First-principles data

## Ni6Cu2AgIn3 (space group P-6m2)
LDA results
density of states within about 0.4 eV of the Fermi level: 0.733 states/eV per atom

## tetragonal platinum palladium silicide (PtPdSi) (space group #119), neutral O interstitial (O_{i}), under +3% of biaxial strain in the (001) plane, 24-atom cell
GGA-PBEsol results
density of states within about 0.4 eV of the Fermi level: 0.342 states/eV per atom

## orthorhombic molybdenum boride (MoB4) (space group #71), neutral Mo vacancy defect (Vac_{Mo}), 25-atom cell
r²SCAN results
density of states within about 0.4 eV of the Fermi level: 0.184 states/eV per atom

## cubic intermetallic V6FeNi (space group #200)
revTPSS results
density of states within about 0.4 eV of the Fermi level: 0.995 states/eV per atom

## rhombohedral Ga2NAs (space group #160), N-site C (C_{N}), 1 in 7
GGA-PBE results
density of states within about 0.4 eV of the Fermi level: 0.125 states/eV per atom

## SnGeSi (space group P-3m1), Ga substituting for Si, 1 in 8
GGA-PBE results
density of states within about 0.4 eV of the Fermi level: 0.129 states/eV per atom

## cubic intermetallic ZrCu2Cd (space group #225), Cu-site Zn (Zn_{Cu}), 1 in 16
GGA-PBE results
density of states within about 0.4 eV of the Fermi level: 0.371 states/eV per atom

## rhombohedral tin germanide (SnGe) (space group #166), Ge-site P (P_{Ge}), 7.14% P
GGA-PBEsol results
density of states within about 0.4 eV of the Fermi level: 0.123 states/eV per atom

## tetragonal silver hafnium antimonide (AgHf2Sb3) (space group #115)
GGA-PBE results
density of states within about 0.4 eV of the Fermi level: 0.483 states/eV per atom

## ZrOs2 (space group P63/mmc), neutral Os vacancy (6-fold site), 36-atom cell
GGA-PBE results
density of states within about 0.4 eV of the Fermi level: 0.920 states/eV per atom

## CsCl-type LaZn (space group #221), Zn-site In (In_{Zn}), 1 in 16
GGA-PBEsol results
density of states within about 0.4 eV of the Fermi level: 0.923 states/eV per atom

## trigonal GeSi3C3Sn (space group #156), neutral C vacancy defect (Vac_{C}) (site 1 of 3), under -1.5% of biaxial strain in the (0001) plane (on the ordered crystal's own axes), 32-atom cell
GGA-PBE results
density of states within about 0.4 eV of the Fermi level: 0.141 states/eV per atom

## trigonal Nb2CN (space group #164), neutral C vacancy defect (Vac_{C}), under +2% of biaxial strain in the (0001) plane, 36-atom cell
GGA-PBEsol results
density of states within about 0.4 eV of the Fermi level: 0.448 states/eV per atom

## Ca2ZnGeSi2 (space group Pmm2), Al substituting for Zn, 1 in 4
GGA-PBE results
density of states within about 0.4 eV of the Fermi level: 0.366 states/eV per atom

## trigonal TaWSSe3 (space group #156)
r²SCAN results
density of states within about 0.4 eV of the Fermi level: 0.339 states/eV per atom

## monoclinic Ti3MoSi2C6 (space group #5)
LDA results
remark: doubtful: the average over energy may be far from the value at the Fermi level itself, and can even change the other way
density of states within about 0.4 eV of the Fermi level: 0.457 states/eV per atom

## tetragonal WSi2 (space group I4/mmm), neutral N interstitial, 27-atom cell
GGA-PBE results
density of states within about 0.4 eV of the Fermi level: 0.162 states/eV per atom

## orthorhombic SiGe (space group #45), Si-site As (As_{Si}), 6.25% As
GGA-PBEsol results
density of states within about 0.4 eV of the Fermi level: 0.216 states/eV per atom

## NbO2 (space group C2/m)
r²SCAN results
density of states within about 0.4 eV of the Fermi level: 0.290 states/eV per atom

## Heusler TiAlRu2 (space group Fm-3m), Nb substituting for Al, 12.5% Nb
r²SCAN results
remark: doubtful
density of states within about 0.4 eV of the Fermi level: 0.557 states/eV per atom

## hexagonal tungsten aluminum carbide (W3AlC2) (space group #194)
WC results
density of states within about 0.4 eV of the Fermi level: 0.625 states/eV per atom

## rhombohedral hafnium titanium carbide (Hf3TiC4) (space group #166)
GGA-PBE results
density of states within about 0.4 eV of the Fermi level: 0.159 states/eV per atom

## trigonal PbAlGeH (space group #156)
r²SCAN results
density of states within about 0.4 eV of the Fermi level: 0.128 states/eV per atom
highest zone-centre vibration of the computed cell: 1418 cm⁻¹

## cubic TaC, C-site Cl (Cl_{C}), 1 in 16
r²SCAN results
density of states within about 0.4 eV of the Fermi level: 0.282 states/eV per atom

## Co3Ni4Cu (space group P3m1), Pd substituting for Ni (site 4 of 4), 6.25% Pd
GGA-PBEsol results
density of states within about 0.4 eV of the Fermi level: 1.128 states/eV per atom
spin polarisation near the Fermi level: -67.04 %
net spin moment of the cell: 30.29 μB
largest spin moment on one atom: 1.710 μB

## HfSn3Se8 (space group R-3m), P substituting for Se (next to 3 Sn), 1 in 16
GGA-PBE results
remark: doubtful
density of states within about 0.4 eV of the Fermi level: 0.312 states/eV per atom

## cubic intermetallic ZrCo2 (space group #227), Zr-site Hf (Hf_{Zr}), 25% Hf
GGA-PBEsol results
density of states within about 0.4 eV of the Fermi level: 1.249 states/eV per atom

## cubic intermetallic Fe3Al (space group #225)
GGA-PBE results
density of states within about 0.4 eV of the Fermi level: 0.984 states/eV per atom
spin polarisation near the Fermi level: -22.50 %
largest spin moment on one atom: 2.265 μB
experiment: ordered moment = 2.14 μB (ordered bcc, for Fe, Fe site with eight Fe neighbours)

## tetragonal sodium manganese phosphide (NaMnP) (space group #129)
r²SCAN results
density of states within about 0.4 eV of the Fermi level: 0.578 states/eV per atom
spin polarisation near the Fermi level: -13.16 %
largest spin moment on one atom: 2.336 μB
experiment: ordered moment = 3.63 μB (for Mn, at 15 K, by neutron diffraction)

## monoclinic GeSi2C2Sn (space group #8), Si-site Sb (Sb_{Si}), 1 in 10
r²SCAN+D3(BJ)-ATM results
density of states within about 0.4 eV of the Fermi level: 0.226 states/eV per atom

## hexagonal NbMo2CN2 (space group #187), C-site P (P_{C}), 1 in 4
rVV10 results
density of states within about 0.4 eV of the Fermi level: 0.310 states/eV per atom

## hexagonal lanthanum silver copper silicide (La2AgCuSi2) (space group #187)
PBE+D3 results
density of states within about 0.4 eV of the Fermi level: 0.677 states/eV per atom